Formula & Space group & System & observed & Method & Remark & Result \\
\hline
RhCu$_{3}$ & Pmmm & on the lattice of AuCu3 & - & PBEsol+DMFT & - & largest local d moment surviving at long times in the paramagnet 0.250 μB; max. instantaneous d moment 1.180 μB; quasiparticle mass enhancement 1/Z 1.258 \\
Li$_{2}$TlGaS$_{4}$ & I-4 & - & - & GGA-PBEsol & - & polycrystalline shear modulus in the Voigt-Reuss-Hill approximation 17.42 GPa; polycrystalline Young's modulus (Hill) 45.75 GPa; elastic stiffness c11 53.08 GPa; elastic stiffness c12 30.22 GPa; elastic stiffness c13 36.02 GPa \\
Li$_{2}$BeSnSe$_{4}$ & I-4 & - & - & HSE06 hybrid DFT & - & computed bandgap energy 2.82 eV \\
Fe$_{2}$PtPd & Cmmm & - & - & HSE06 hybrid DFT & - & electronic density of states near the Fermi level (within about 0.2 eV) 0.393 states/eV per atom; spin polarisation in the vicinity of the Fermi level -53.18 %; maximum site-projected spin moment 3.522 μB \\
LiMgPtP & F-43m & - & - & r2SCAN meta-GGA & - & computed bandgap energy 0.00 eV \\
Tl$_{2}$HgSiSe$_{4}$ & I-42m & +1.2% shear strain between [110] and [001] & - & DD-RSH-CAM & - & computed direct gap E$_{g}$,dir 1.673 eV \\
Ca$_{2}$SbI & R-3m & - & - & DFT-LDA & - & effective mass of electrons 0.34 m_0 \\
InAl3SbAs3 & P3m1 & +3% biaxial strain in the (10-10) plane, other dimensions held & - & optB88-vdW & - & elastic strain energy 19.04 meV per atom; mean in-plane stress (negative in compression) 3.492 GPa \\
MgHfO$_{3}$ (magnesium hafnate) & R-3 & - & - & HLE17 & - & computed bandgap energy 5.42 eV \\
LuBiO2I2 & P4mm & - & - & r2SCAN+D3(BJ) & - & reciprocal of the direction-averaged inverse hole effective mass 0.626 m_0 \\
Ti$_{3}$Rh$_{2}$Pd & P4/mmm & - & - & HSE06 hybrid DFT & doubtful: it includes the strain energy of another functional's geometry & E$_{f}$ -0.84 eV atom⁻¹ \\
In3Ga2As2Bi3 & R3m & on the lattice of In3Ga2As2Sb3 & - & r2SCAN meta-GGA & - & avg. NN distance r$_{NN}$ 2.608 Å; mean distance d$_{avg}$ of the 4 nearest atoms from the Bi site 2.744 Å \\
YSeF (yttrium fluoroselenide) & P-6m2 & - & - & r2SCAN meta-GGA & - & lattice parameter a 3.975 Å; lattice parameter c 4.004 Å; density 5.665 g/cc; avg. NN distance r$_{NN}$ 2.545 Å \\
InGa$_{5}$Sb$_{6}$ & P3m1 & -3% biaxial strain in the (10-10) plane & - & HSE12s & - & computed direct gap E$_{g}$,dir 0.195 eV; elastic strain energy 21.42 meV per atom; mean in-plane stress (negative in compression) -4.106 GPa \\
La4Cu3Ge & Pmm2 & +2.4% biaxial strain in the (001) plane & - & GGA-PBEsol & without LO-TO splitting & highest optical phonon frequency at Γ 178 1/cm \\
α-tin(II) sulfide & - & -0.75% biaxial strain in the (001) plane & unstrained SnS (orthorhombic, Pnma): smallest direct gap = 1.3 eV & DFT-LDA & - & computed direct gap E$_{g}$,dir 1.088 eV \\
ZnGeO$_{3}$ (zinc metagermanate) & C2/c & - & - & rMS-RPBEl & doubtful: it includes the strain energy of another functional's geometry & E$_{f}$ -1.39 eV atom⁻¹ \\
CsKLi$_{2}$Se$_{2}$ & P4mm & - & - & GGA-PBEsol & - & effective mass of electrons 0.27 m_0 \\
CoPSe (cobalt phosphoselenide) & Pmn2$_{1}$ & - & - & r2SCAN meta-GGA & - & volume 14.9 Å³/atom \\
Si$_{4}$GeSn$_{3}$ & Pmm2 & at 0.5 GPa & - & r2SCAN meta-GGA & - & lowest ω$_{opt}$(Γ) (< 0 if imaginary) 68.36 1/cm \\
Sr$_{4}$Y$_{3}$Sc$_{5}$O$_{16}$ & Pm & - & - & r2SCAN+D3(BJ)-ATM & - & reciprocal of the direction-averaged inverse hole effective mass 2.186 m_0 \\
YCuAg & Cmcm & - & - & GGA-PBEsol & - & lowest ω$_{opt}$(Γ) (< 0 if imaginary) 82.03 1/cm; total EPC strength λ 0.332; electronic mean free path at T = 300 K 7.381 nm \\
Al$_{5}$PSb$_{4}$ & I-4 & -1.2% biaxial strain in the (001) plane & - & r2SCAN meta-GGA & - & computed bandgap energy 1.39 eV \\
InSbO3 & R3m & at 3 GPa & - & DFT-LDA & - & computed bandgap energy 3.04 eV \\
FeAl (iron monoaluminide) & Imma & +3% biaxial strain in the (001) plane, other dimensions held & - & PBEsol+DMFT & - & largest local d moment surviving at long times in the paramagnet 1.432 μB; max. instantaneous d moment 2.130 μB; quasiparticle mass enhancement 1/Z 3.849 \\
Zr$_{2}$MoAu & P4/mmm & +2.25% shear strain between [100] and [001] & - & GGA-PBEsol & - & computed bandgap energy 0.00 eV \\
TaIrPdNi & I-4m2 & - & - & MACE-MPA-0 (machine-learned potential) & - & volume 14.4 Å³/atom \\
LaAg & Cmcm & - & LaAg (Pm-3m): volume = 26.58 Å³/atom (diffraction) & BEEF-vdW & - & volume 29.6 Å³/atom \\
MgIn2S4 & P-42m & - & - & r2SCAN meta-GGA & - & static relative permittivity 8.3 \\
4H(a)-tantalum diselenide & - & - & - & DFT-LDA & - & electronic density of states near the Fermi level (within about 0.4 eV) 0.682 states/eV per atom \\
NaScBi$_{2}$O$_{6}$ & R3 & +1.5% biaxial strain in the (0001) plane & - & GGA-PBEsol & doubtful & one-third of the trace of the high-frequency dielectric tensor 7.187; mean long-wavelength refractive index 2.681 \\
BaCaGe$_{2}$O$_{6}$ & Fm-3m & - & - & r2SCAN meta-GGA & - & density 6.184 g/cc; avg. NN distance r$_{NN}$ 2.074 Å; lattice parameter a 7.661 Å; mean distance d$_{avg}$ of the 12 nearest atoms from the Ca site 2.709 Å \\